Simulation summary

When Sn₂Si₃C₅ (R3m) (+2% biaxial strain in the (10-10) plane) is calculated with GGA-PBEsol, the lattice parameter c is 41.19 Å, the theoretical density is 4.918 g/cm3, the average nearest-neighbour interatomic distance is 1.946 Å, the minimum first-shell distance around Si is 1.871 Å, the longest Si bond length in the first coordination shell is 2.010 Å and the strain perpendicular to the (10-10) plane is -0.875 %.

When Pb2MoWO8 (I-4) (-3% uniaxial strain along [110]) is calculated with GLLB-SC (remark: doubtful), the electron band mass is 1.66 m_0.

We ran LDA on Cr₃Se₄ (C2/m) (no spin) and found that its cell volume per atom is 15.2 Å³/atom.

We ran MACE-MPA-0 (machine-learned potential) on HfZr₂Ta₃N₆ (Pmm2) (remark: without LO-TO splitting) and found that its highest Γ-point phonon frequency is 516 cm⁻¹.

When Ge₃Sn (P-4m2) (-1% biaxial strain in the (100) plane) is calculated with GGA-PBE, the cell volume per atom is 26.5 Å³/atom.

Experiment gives WSe2 (P63/mmc) a smallest direct gap of 1.62 eV (spectroscopic ellipsometry). When 2H-tungsten diselenide is calculated with HSE, the calculated E_g^dir is 1.937 eV.

We ran GGA-PBEsol on a freestanding sheet of TaReS₂Se₂ and found that its formation energy from the elements is -0.81 eV atom⁻¹.

When NiAl₅ (R-3c) is calculated with GGA-PBE, the electronic density of states near the Fermi level (within about 0.4 eV) is 0.449 states/eV per atom.

When GeSi₇ (P-43m) is calculated with PW91, the lowest zone-centre optic mode frequency (negative when imaginary) is 119.6 cm⁻¹.

When Li₂MnV₃O₈ (R3m) is calculated with PBE+U, the net magnetic moment μ is 0.57 μB per atom.

We ran PET-OMat-S (machine-learned potential) on Pd₂InSn (P4/mmm) and found that its bulk elastic modulus is 100 GPa.

We ran GLLB-SC on silicon dioxide (SiO₂) (P6₂22) (remark: doubtful) and found that its hole eff. mass (directional harmonic avg.) is 5.195 m_0.

When HfCoSi (F-43m) is calculated with SevenNet-0 (machine-learned potential) (remark: without LO-TO splitting), the highest Γ-point phonon frequency is 269 cm⁻¹.

When Ta₃Al₃C₅ (P6₃/mmc) is calculated with GGA-PBEsol, the a is 3.242 Å, the lattice parameter c is 26.66 Å, the theoretical density is 9.360 g/cm3, the average nearest-neighbour interatomic distance is 2.081 Å, the minimum first-shell distance around Al is 1.872 Å and the longest Al bond length in the first coordination shell is 2.037 Å.

We ran r²SCAN on NbW₃Mo₂ (Amm2) (+2.25% uniaxial strain along [010]) and found that its longest Mo bond length in the first coordination shell is 2.801 Å and its average strain perpendicular to the loading direction is -0.628 %.

As measured, unstrained CdTe (F-43m) has a volume of 34.01 Å³/atom (diffraction). When cinnabar-phase cadmium telluride (+0.75% biaxial strain in the (0001) plane) is calculated with MACE-MPA-0 (machine-learned potential), the cell volume per atom is 32.4 Å³/atom.

We ran PET-OMat-S (machine-learned potential) on Nb₄SbAsN₂ (Pc) and found that its isotropic shear modulus μ (Hill approximation) is 60.76 GPa and its isotropic Young's modulus in the Voigt–Reuss–Hill (VRH) scheme is 162.0 GPa.

We ran MACE-MPA-0+D3(BJ) (machine-learned potential) on Lu₃GaO₆ (R3) and found that its cell volume per atom is 12.4 Å³/atom.

When LaBiAl₂O₆ (Imm2) is calculated with MACE-MPA-0 (machine-learned potential), the formation energy from the elements is -2.83 eV atom⁻¹.

When In2Al2PAs3 (Pmm2) is calculated with MACE-MPA-0+D3(BJ) (machine-learned potential), the bulk elastic modulus is 74 GPa.

When PtNiSi (P-62m) at ambient pressure is measured, the band gap is 0 eV (metallic, no gap). We ran rSCAN on PtNiSi (F-43m) (at 2.5 GPa) and found that its calculated electronic band gap is 0.00 eV.

When hcp elemental silver (-0.75% biaxial strain in the (11-20) plane) is calculated with SCC-DFTB (tight binding), the electronic density of states near the Fermi level (within about 0.2 eV) is 0.353 states/eV per atom, the mean carrier speed at the Fermi energy is 11.07 10⁵ m/s, the energy difference ΔE with respect to the unstrained lattice is 0.620 meV per atom and the average in-plane stress (σ_xx + σ_yy)/2 (tensile > 0) is -0.696 GPa.

When HfZrSnS₆ (P3m1) (at 6 GPa) is calculated with GGA-PBE, the cell volume per atom is 20.2 Å³/atom.

We ran BLYP on wurtzite SiGe (P6₃mc) (+2.4% uniaxial strain along [11-20], other dimensions held) and found that its lowest zone-centre optic mode frequency (negative when imaginary) is 75.13 cm⁻¹.